{"formula": "ZnAl2Se4", "sg": "P-42m", "xc": "PET-OMat-S+D3(BJ) (machine-learned potential)", "V/N [Å³/atom]": 23.4, "expt.": "ZnAl2Se4 (I-4): volume 23.58 Å³/atom (diffraction)"}
{"formula": "SiC", "sg": "Cmmm", "xc": "HSE06+D3(BJ)", "V/N [Å³/atom]": 14.1, "expt.": "SiC (24-layer polytype, R3m): volume 10.37 Å³/atom (diffraction)"}
{"formula": "BiSbSe3", "sg": "Pmn21", "xc": "rVV10", "V/N [Å³/atom]": 29.3}
{"formula": "ordered HgGaS1.5Te0.5", "sg": "P3m1", "case": "at 1 GPa", "xc": "r2SCAN+D3(BJ)", "V/N [Å³/atom]": 25.1}
{"formula": "La3NOSe2", "sg": "C2/m", "xc": "r2SCAN", "V/N [Å³/atom]": 24.3}
{"formula": "La3RuZn2", "sg": "P4/mmm", "case": "-1.6% biaxial strain in the (001) plane", "xc": "HISS", "V/N [Å³/atom]": 25.3}
{"formula": "Ba2CaNbO6", "sg": "C2/m", "xc": "MACE-MPA-0 (machine-learned potential)", "V/N [Å³/atom]": 15.9}
{"formula": "Ba4Co2Ag2CN", "sg": "I4/mmm", "xc": "AM05", "V/N [Å³/atom]": 23.5}